DFT results

compound; symmetry; case; functional; calculated minimum direct band gap [eV]; experiment
cubic cesium potassium sulfide (CsKS); F-43m; (110) face, t_film = 10.9 Å; PBE+D3(BJ); 1.843; -
rhombohedral ordered Ga0.5Al0.5Sb0.25As0.75; R3m; (11-20) face, t_film = 10.4 Å; PBE0; 2.197; -
MgZn3S3Se; Cm; (010) surface, 9.7 Å film; HSE06+D3(BJ); 3.731; -
PbHgSeTe; P63mc; -; HSEsol; 0.992; -
alpha-lithium gallate; R-3m; -; HSE06@PBE; 5.919; LiGaO2 (orthorhombic, Pna21): band gap = 5.6 eV
ScInN2; C2/m; -; HSE; 2.612; -
monoclinic ruthenium palladium silicide (RuPdSi2); P2_1; (001) face, t_film = 4.7 Å; HSE; 0.805; -
Bi4S3Te3; C2/m; sheet, 1 layer; DFT-LDA; 0.719; bulk Bi2Te1.5S1.5 (alloy, R-3m): band gap = 0.2 eV (ARPES at 10-80 K)
tetragonal yttrium scandium nitride (YScN2); P4/mmm; -; GLLB-SC; 1.382; -
LiBiO3; R-3c; (11-20) surface, 5.5 Å film; r²SCAN; 0.715; bulk LiBiO3 (Pccn): optical gap = 1.7 eV (diffuse reflectance)
cubic aluminum nitride; F-43m; (110) face, t_film = 9.3 Å; HSE; 4.184; AlN (F-43m): smallest direct gap = 5.93 eV (film, spectroscopic ellipsometry)
γ-gallium selenide; -; two-dimensional crystal, 1-layer-thick film; PBE0@PBE; 3.638; GaSe (R3m): band gap = 3.5 eV (film, doped, 1 layer, 77 K, Scanning tunnelling spectroscopy)
wurtzite magnesium selenide; -; (11-20) face, t_film = 10.5 Å; GGA-PBEsol; 2.770; bulk MgSe (zinc blende, F-43m): band gap = 4.05 eV (300 K)
HfSiC2; R3m; (11-20) surface, 8.2 Å film; GGA-PBEsol; 0.828; -
galena (lead sulfide); Fm-3m; (001) face, t_film = 9.0 Å; GGA-PBE; 1.010; bulk PbS (rocksalt, Fm-3m): smallest direct gap = 0.41 eV (300 K, direct)
trigonal HfSSe; P-3m1; two-dimensional crystal, thickness of 2 layers; DFT-LDA; 1.404; -